Compound, Symmetry, Functional, Volume per atom [Å³ per atom], experiment
zirconium silicon selenide, "P4/nmm, No. 129", r2SCAN+rVV10, 18.5, volume = 18.30 Å³/atom (diffraction)
Y2Zr7O2N8, "R-3m, No. 166", DFT (r2SCAN), 12.7, -